formula; space group; system; observed; method; remark; result
Cs2BaCaH6; No. 225; -; -; r2SCAN+U ΔSCF, scaled to measurement; -; estimated energy of Ce³⁺'s lowest 4f-5d absorption 2.23 eV
KNiP3O9; R3; (10-10) surface; -; HSE06, as a correction to r2SCAN+rVV10; -; ionisation energy by HSE06 9.59 eV
CsTaWN4; No. 173; -; -; DFT-HSE06; -; calculated band gap 2.63 eV
Ca3Zn3Al10Te20; No. 1; -; -; DFT-r2SCAN; -; "shear modulus 18 GPa; Young's modulus 45 GPa"
Ta3Au2C2; No. 166; -; -; DFT-r2SCAN; -; "energy above competing phases 19 meV/atom; states at Fermi level 0.52 per eV per atom"
Cs3VO3(O2); No. 19; -; -; DFT-r2SCAN; -; volume 22.7 Å³ per atom
V13O16; I-43m; -; -; DFT-r2SCAN; -; "mean surface energy of the equilibrium shape 1.24 J/m²; flatness of the equilibrium shape 1; elongation of the equilibrium shape 1; formation energy of a 5 nm particle -2.362 eV per atom"
Ba2Bi; I4/mmm; (112) surface; -; r2SCAN+rVV10; -; work function 2.49 eV
Mo12C (001); No. 129; -; -; DFT-r2SCAN; -; work function 4.19 eV
copper zirconate (CuZrO3); No. 14; -; -; r2SCAN+U+rVV10; -; "shear modulus 73 GPa; Young's modulus 193 GPa"
La16CuNi7O32; No. 2; -; -; r2SCAN+U; the magnetic order is undecided; net magnetic moment 0.02 μB per atom
V12Re3Tc; No. 65; -; -; DFT-r2SCAN; -; calculated band gap 0.00 eV
Mg2InSb2; P-3m1; interstitial H; -; DFT-r2SCAN; -; change of the cell's net moment with one H atom added 0.00 μB
BaRh2Se4; P21/m; (001) surface; -; DFT-r2SCAN; -; surface energy 0.55 J/m²
TiFeSb; P4/nmm; -; -; DFT-r2SCAN; -; net magnetic moment 0.40 μB per atom
Hg2ZnBeS4; I-4; -; -; DFT-r2SCAN; -; "density 6.02 g/cm³; energy above competing phases 35 meV/atom; cohesive energy 2.89 eV/atom"
tungsten dinitride (WN2); No. 227; -; -; DFT-r2SCAN; -; formation energy -0.30 eV per atom
SrPb2NdAlTi3O12; No. 15; -; -; DFT-HSE06; 4f levels left out; calculated band gap 2.78 eV
LiZr2N3; R3m; -; -; DFT-r2SCAN; -; volume 12.4 Å³ per atom
Nb6AlBi; P4/mmm; -; -; DFT-PBEsol; -; formation energy -0.07 eV per atom
aluminum sulfide (Al2S3); No. 167; -; Al2S3 (wurtzite): band gap 4.1 eV (298 K); DD-RSH-CAM; -; calculated band gap by DD-RSH-CAM 3.69 eV
Ag2In6Ga2As7Te3; C2; -; -; DFT-r2SCAN; -; formation energy -0.33 eV per atom
LiAl5O2N4; No. 10; -; -; DFT-r2SCAN; -; volume 10.3 Å³ per atom
BaSc4Ru3Sb; No. 129; -; -; DFT-r2SCAN; -; "density 6.26 g/cm³; energy above competing phases -12 meV/atom; cohesive energy 5.16 eV/atom; states at Fermi level 0.49 per eV per atom"
BaCd4Al12S21; Fmm2; neutral Cd vacancy; -; r2SCAN+rVV10; -; change of the net moment by a vacancy 0.00 μB
UZr3C4; No. 139; -; -; DFT-r2SCAN; -; volume 13.7 Å³ per atom
Ba4Hf3O10; No. 139; -; -; DFT-r2SCAN; -; formation energy -3.56 eV per atom
Zr3Se; P42/n; -; -; r2SCAN, with faces that a learned potential relaxed and DFT didn't; -; formation energy of a 5 nm particle, from slabs that a learned potential relaxed and DFT didn't -0.512 eV per atom
Ba3HgTe3; No. 129; -; -; r2SCAN+rVV10; -; volume 40.4 Å³ per atom
Gd3Si6N11; P4bm; -; -; an estimate of Ce³⁺'s light (PBEsol ΔSCF and a learned potential's force constants, scaled to measurement); -; estimated energy of Ce³⁺'s 5d-4f emission 2.01 eV
MoSiO5; No. 85; -; -; r2SCAN+U+rVV10; -; "shear modulus 51 GPa; Young's modulus 116 GPa"
Rb3NbTeS3; No. 1; -; -; r2SCAN+rVV10; -; "density 3.48 g/cm³; energy above competing phases 28 meV/atom; cohesive energy 3.96 eV/atom"